First-principles data

Compound; Symmetry; System; Method; Remark; Result; experiment
TiNbRu4Rh2Al4; C2/m, #12; -; r²SCAN+D3(BJ)-ATM; -; theoretical bandgap 0.00 eV; -
Zn2PN3; Cmc2_1, #36; [100] axis strained by +2%, remaining dimensions unchanged; PBEsol; without LO-TO splitting; highest optical phonon frequency at Γ 948 1/cm; -
Zr2SnS2Se4; P3m1; -; rev-vdW-DF2; doubtful: the gap is so narrow that the bands may be inverted; harmonic mean of the directional hole effective masses 0.271 m₀; -
Ba3SrTa2O9; P-3m1, #164; -; BEEF-vdW; -; theoretical bandgap 3.52 eV; -
Na2PtI4Br2; P-1, #2; -; HSE06+D3(BJ); -; enthalpy of formation -1.08 eV atom⁻¹; -
V2CN; Amm2, #38; -; r2SCAN; -; mean atomic volume 9.5 Å^3/atom; -
chalcopyrite CdGeP2; -; -; PBEsol; -; mean atomic volume 22.2 Å^3/atom; volume 22.15 Å³/atom (diffraction)
Hf2MnRh; P4/mmm, #123; -; SevenNet-l3i5 (machine-learned potential); -; "c44 11.58 GPa; Poisson's ratio (Hill) 0.445; vL (polycrystal) 3.720 km s⁻¹; transverse sound velocity vt of the polycrystalline aggregate 1.171 km s⁻¹; Debye temperature from elastic wave velocities 154.6 K"; -
Cd4HgSe2Te3; Imm2, #44; -; Stillinger-Weber (force field); -; bulk elastic modulus 46 GPa; -
NaLi2Sb; Fm-3m, #225; -; LDA; -; mean atomic volume 18.3 Å^3/atom; -
SrPt3Si2; P6/mmm, #191; -; optB88-vdW; -; mean atomic volume 18.1 Å^3/atom; -
In2B2AsP3; P3m1, #156; -; PET-OMAD-S (machine-learned potential); without LO-TO splitting; highest optical phonon frequency at Γ 803 1/cm; -
SrSiN2; I-42d, #122; -; r2SCAN; -; "c13 111.6 GPa; c33 152.9 GPa; c44 98.64 GPa; Poisson's ratio (Hill) 0.276; vL (polycrystal) 7.410 km s⁻¹; transverse sound velocity vt of the polycrystalline aggregate 4.124 km s⁻¹"; -
Rb2Li2GeO4; C2/m, #12; -; MACE-MPA-0 (machine-learned potential); -; bulk elastic modulus 62 GPa; -
TiV2TaSi4; Pmm2, #25; -; PET-OMat-S (machine-learned potential); -; mean atomic volume 14.4 Å^3/atom; -
Ba2Cd2In; Immm; -; LDA; -; electronic DOS in a window of about ±0.2 eV centered on the Fermi energy 0.831 states/eV per atom; -
CsCa2TaO5; Immm, #71; at the lattice parameters of RbCa2TaO5; r2SCAN; -; "mean nearest-neighbour (NN) spacing 2.171 Å; average Cs-site bond length (10 nearest neighbors) 3.028 Å"; -
Pt2PdSn; P4/mmm, #123; -; HSE06; -; theoretical bandgap 0.00 eV; -
La3P2Se; C2/m; -; PBEsol; -; "electronic DOS in a window of about ±0.4 eV centered on the Fermi energy 0.306 states/eV per atom; highest zone-center phonon frequency of the computed cell 269.6 1/cm"; -
TiAgAl5; P4/mmm; -; HSE06; -; mean atomic volume 17.0 Å^3/atom; -
MgZnO2; I4_1/amd, #141; -0.8% axial strain in the [001] direction; PET-MAD-S 1.6 (machine-learned potential); -; mean atomic volume 9.5 Å^3/atom; -
Al2S3; Cc, #9; -; HSE06; -; "volumetric mass density 2.261 g/cm³; mean nearest-neighbour (NN) spacing 2.221 Å; length of lattice vector a 11.34 Å; b 6.497 Å; lattice parameter c 7.027 Å; lattice parameter β (conventional cell) 121.6 deg"; Al2S3 (wurtzite, P63mc): density 2.55 g/cm³
Ba2IrH5; I4mm, #107; -; HSE06; -; mean atomic volume 16.4 Å^3/atom; -
TiNi6Cd; P4/mmm; -; r²SCAN+rVV10; -; enthalpy of formation -0.17 eV atom⁻¹; -
Bi2O2Se; I4/mmm, #139; -; SevenNet-0 (machine-learned potential); -; mean atomic volume 19.1 Å^3/atom; volume 18.49 Å³/atom (diffraction)
Ni5InTe; P4/mmm, #123; -; r²SCAN+rVV10; -; electronic DOS in a window of about ±0.2 eV centered on the Fermi energy 0.563 states/eV per atom; -
rock-salt NaBr; Fm-3m; +3.38% shear strain between [110] and [001]; r²SCANh; -; theoretical bandgap 5.61 eV; unstrained NaBr (rock-salt, Fm-3m): band gap 7.5 eV (approximate)
LaHS2; P2_1/m, #11; -3% axial strain in the [100] direction; HSE06; -; "length of lattice vector a 5.387 Å; b 4.551 Å; lattice parameter c 7.623 Å; volumetric mass density 3.812 g/cm³; mean nearest-neighbour (NN) spacing 2.090 Å; minimum first-shell coordination distance d_min of H 1.341 Å"; -
GaZn2Ge; R3m; on the lattice of GaAl2Ge; LDA; -; "electronic DOS in a window of about ±0.2 eV centered on the Fermi energy 0.387 states/eV per atom; average Fermi velocity 11.02 10⁵ m/s"; -
YGaAl3N5; Imm2, #44; +1.5% equibiaxial strain in (100), other strain components zero; PBEsol; -; theoretical bandgap 1.94 eV; -
SnPt2S4Se2; P3m1; -; LDA; doubtful: it includes the strain energy of another functional's geometry; enthalpy of formation -0.44 eV atom⁻¹; -
Sr4Pt; P2/m, #10; at the lattice parameters of Ba4Pt; HSE06; -; lowest optical phonon frequency at Γ (imaginary shown as negative) 21.78 1/cm; -